BeCaPb2Ti (P4/nmm) was studied in DFT (r2SCAN), where its density of states within about 0.2 eV of the Fermi level equals 0.328 states/eV per atom, its spin polarisation near the Fermi level equals -15.89 % and its largest spin moment on one atom equals 1.369 μB.
Within HSE06@PBE, ZnPS3 (C2/m) is found to have a calculated band gap of 3.17 eV. In experiments on it, the band gap is 3.5 eV.
Within DFT (PBEsol), CoRh(11-20) (P-6m2) (3.9 Å thin film) is found to have a spin polarisation near the Fermi level of -13.84 % and a largest spin moment on one atom of 1.977 μB.
F substituting for O in SnSiO4 (I-4) (5% F) was studied in DFT (PBEsol), where its calculated widest gap near the Fermi level equals 1.508 eV and its calculated gap between filled and empty levels equals 0.604 eV.
Within DFT (PBEsol), corundum-type In2O3(0001) (9.7 Å thin film) is found to have a mean distance to the nearest neighbour of 2.078 Å, a distance between the film's outermost nuclei of 7.362 Å and a shortest distance between two atoms of 1.989 Å.
AgBr2Na (R-3m) was studied in DFT (PBEsol), where its calculated widest gap near the Fermi level equals 1.996 eV and its calculated gap between filled and empty levels equals 1.996 eV.
O3ZnZr(11-20) (R3c) (10.6 Å thin film) was studied in MACE-MPA-0+D3(BJ) (machine-learned potential), where its surface energy equals 1.45 J/m2.
Within rSCAN, ferroelectric orthorhombic HfO2(100) (7.8 Å thin film) is found to have an electron affinity of 2.93 eV. In experiments on HfO2 (phase not stated), the electron affinity is 2.5 eV.
In(110) (Im-3m) (13.2 Å thin film) was studied in DFT (PBE), where its density of states within about 0.2 eV of the Fermi level equals 0.565 states/eV per atom.
Within DFT (PBEsol), Cd2S3SeZn2 (P3m1) is found to have a lattice constant a of 3.976 Å and a lattice constant c of 13.26 Å.
LiN3Si2(110) (Cmc2_1) (9.1 Å thin film) was studied in PBE+D3, where its calculated smallest direct gap equals 3.837 eV.
cubic Laves phase Al2Y was studied in DFT (PBE), where its lattice constant a equals 7.874 Å. Experimentally, it has a = 7.86 Å (MgCu2 type (C15)).
Within DFT (r2SCAN), the point defect Cl_{Se} (next to 3 Mo) in MoSe4Ta (P-6m2) (1 out of 16) is found to have a density of states within about 0.4 eV of the Fermi level of 0.429 states/eV per atom.
Au2Ga2In (P6_3/mmc) was studied in DFT (PBEsol), where its density of states within about 0.2 eV of the Fermi level equals 0.341 states/eV per atom.
Within DFT (r2SCAN), a slab model of the (11-20) surface of CoPt (~8 Å thick ({110} of the parent cubic lattice)) is found to have a net magnetic moment of 1.21 μB/atom.
Be2CCaS (P3m1) was studied in PET-OMat-S (machine-learned potential), where its bulk modulus equals 93 GPa.